Simulation summary

orthorhombic zinc silicon nitride (No. 33), uniaxially strained by -2% along [001] by DFT (PBEsol) => volume 10.2 Å³ per atom
TiTaC₂ (No. 123) by DFT (PBEsol) => volume 10.5 Å³ per atom
MoPt (P4/mmm) by MACE-MPA-0 (machine-learned potential) => volume 15.4 Å³ per atom
BiNb₂SbS₄ (No. 164), (0001) plane strained biaxially by +0.5% by PET-OMat-S (machine-learned potential) => volume 21.8 Å³ per atom
Sb (Pm-3m) by MACE-MPA-0 (machine-learned potential) => volume 30.0 Å³ per atom; vs measured: volume 31.55 Å³/atom (diffraction)
Cd2HfO4 (Pbam) by DFT (r2SCAN) => volume 12.9 Å³ per atom
CuInBr₄ (No. 12) by MACE-MPA-0+D3(BJ) (machine-learned potential) => volume 26.5 Å³ per atom
BaSrHf₂O₆ (No. 25), under 3 GPa by DFT (r2SCAN) => volume 13.9 Å³ per atom
Ba₂HgIn₂O₆ (No. 166) by MACE-MPA-0 (machine-learned potential) => volume 20.1 Å³ per atom
arsenic telluride (As₂Te₃) (No. 12) by MACE-MPA-0+D3(BJ) (machine-learned potential) => volume 28.2 Å³ per atom; vs measured: volume 28.25 Å³/atom (diffraction)
ordered ZnSe₀.₅Te₀.₅ (No. 6), (001) plane strained biaxially by -2.25% by Stillinger-Weber (force field) => volume 24.9 Å³ per atom
Al8P4Sb3As (R3m) by PET-OMAD-S (machine-learned potential) => volume 23.7 Å³ per atom
Cr₃MnSi₄ (No. 146), (0001) plane strained biaxially by -0.8% by DFT (LDA) => volume 11.3 Å³ per atom
ordered Ta₀.₅Nb₀.₅N (No. 12), (001) plane strained biaxially by -3% by DFT (PBE) => volume 10.3 Å³ per atom
In2Al2P3As (Pmm2) by PET-MAD-S 1.6 (machine-learned potential) => volume 23.6 Å³ per atom
Co₅PdNi (No. 8), (001) plane strained biaxially by -1% by DFT (PBE) => volume 11.5 Å³ per atom
AlBAs2 (R3m), +1.5% uniaxial strain along [0001] by PET-OMAD-S (machine-learned potential) => volume 18.3 Å³ per atom
Heusler MnNi₂Sb by DFT (PBEsol) => volume 13.3 Å³ per atom; vs measured: volume 13.50 Å³/atom (diffraction)
AlB₂P₂N (No. 156) by DFT (r2SCAN) => volume 11.2 Å³ per atom
BST50 (BaSrTi₂O₆) (No. 8) by DFT (PBE) => volume 13.0 Å³ per atom
tetragonal chromium monoboride (No. 141) by DFT (PBE) => volume 8.3 Å³ per atom; vs measured: CrB (Cmcm): volume 8.50 Å³/atom (diffraction)
ZnCdBi₄O₁₂ (No. 6), (100) plane strained biaxially by -0.8% by DFT (PBE) => volume 14.4 Å³ per atom
Al₂InN₃ (No. 164) by PET-OMat-S+D3(BJ) (machine-learned potential) => volume 9.7 Å³ per atom
GeSi₅C₆ (No. 156) by MACE-MPA-0 (machine-learned potential) => volume 10.8 Å³ per atom
Hf₂ZrTiO₈ (No. 111), uniaxially strained by -1% along [110] by DFT (PBEsol) => volume 10.6 Å³ per atom
W₂MoSi₆ (No. 12), (001) plane strained biaxially by +0.5% by MACE-MPA-0 (machine-learned potential) => volume 13.6 Å³ per atom
Ni₃Cu₃Sn₂ (No. 38) by DFT (PBE) => volume 13.7 Å³ per atom
CdSn₅O₆ (No. 8) by MACE-MPA-0+D3(BJ) (machine-learned potential) => volume 18.0 Å³ per atom
ZnSiAsSb (No. 160) by SevenNet-l3i5 (machine-learned potential) => volume 25.2 Å³ per atom
CaLa₂SnO₆ (No. 148), under 3 GPa by DFT (PBEsol) => volume 14.0 Å³ per atom
Li₂MnRhF₇ (No. 46) by PBE+U => volume 13.3 Å³ per atom
Sc₃In₃GaN₇ (No. 160) by PET-OMAD-S (machine-learned potential) => volume 11.5 Å³ per atom